SrAgSb in P6₃/mmc
functional: PBEsol
heat of formation: -0.8 eV per atom

IrAl in P3m1
functional: WC
heat of formation: -0.4 eV per atom
experiment: IrAl (Pm-3m): formation enthalpy -185.5 kJ/mol (powder, direct synthesis calorimetry)

SnSi₂Ge₃N₈ in Pm
functional: PBEsol
remark: doubtful: two programs disagree under PBEsol
heat of formation: -0.4 eV per atom

Mg₂Hg₂Se₃Te in R3m
functional: SOGGA
heat of formation: -0.6 eV per atom

Hf₂WAu in P4/mmm
functional: r2SCAN
heat of formation: -0.3 eV per atom

HfZrTiS₆ in Cm
functional: rev-vdW-DF2
remark: doubtful: it includes the strain energy of another functional's geometry
heat of formation: -1.7 eV per atom

TiTaAlN in P-6m2
functional: r2SCAN
heat of formation: -1.0 eV per atom

LiSb3O4Br2 in Amm2
functional: PBEsol+D3
heat of formation: -1.5 eV per atom